Formula  Symmetry  Case  Functional  Remark  Result  observed
gallium antimonide-I  -  -  PBEsol  -  theoretical Vickers hardness (Hv, empirical model) 4.644 GPa; longitudinal sound speed in the polycrystalline material 4.067 km/s; isotropic aggregate VS 2.351 km/s; θD^el 254.2 K  Knoop hardness 4.4 GPa, longitudinal speed of sound 4.26 km/s (298 K), transverse speed of sound 2.52 km/s, Debye temperature 266 K (referred to 0 K)
wurtzite InAs  P63mc  +3% biaxial strain in the (0001) plane  LAK  without LO-TO splitting  highest Γ-point phonon frequency 195 cm-1  InAs (P63mc): highest zone-centre phonon 217.2 cm⁻¹ (nanostructure, 78 K, Raman scattering)
Sc₂SeTe₂  R3̄m  -  LDA (VWN)  -  density of electronic states g(E) within roughly 0.2 eV on either side of the Fermi level 0.134 states/eV per atom  -
ReAg₂Cl₆  R3̄  -1.6% isotropic strain within the (0001) plane  rev-vdW-DF2  -  maximum local spin moment 2.251 μB; strain energy 2.100 meV atom⁻¹; average in-plane stress (tensile positive) -0.779 GPa  -
HfSnS₂Se₂  P3m1  -1.2% isotropic strain within the (0001) plane  PBE+D3(BJ)  -  computed band gap 0.41 eV  -
TiWO₅  Pmn2₁  +1% isotropic strain within the (010) plane  PET-OMat-S (machine-learned potential)  -  cell volume per atom 13.8 Å³/atom  -
ZrCo₃Si₄  Pmm2  cell parameters taken from ZrTi₃Si₄  PBE  -  net magnetic moment μ 0.21 Bohr magnetons per atom  -
MgCaO₂  R3̄m  -  WC  -  cell volume per atom 11.6 Å³/atom  -
VO2  I41/amd  at 3 GPa  PBE  -  cell parameter a 3.761 Å; lattice parameter c 9.183 Å; density ρ 4.242 g/cc; average nearest-neighbor distance 1.916 Å; minimum nearest-neighbour distance for V 1.916 Å  VO2 (P21/c) at ambient pressure: density 4.65 g/cm³ (specific gravity)
Ir₆AgNi  P6̄m2  -  vdW-DF-C09  -  net magnetic moment μ 0.10 Bohr magnetons per atom  -
La₂MnAlO₆  P4/mmm  at 8 GPa  CHGNet 0.3.0 (machine-learned potential)  -  cell volume per atom 11.2 Å³/atom  -
Hf₃NbAlSi₃  Pm  -  PET-OMAD-S (machine-learned potential)  -  bulk modulus B0 143 GPa  -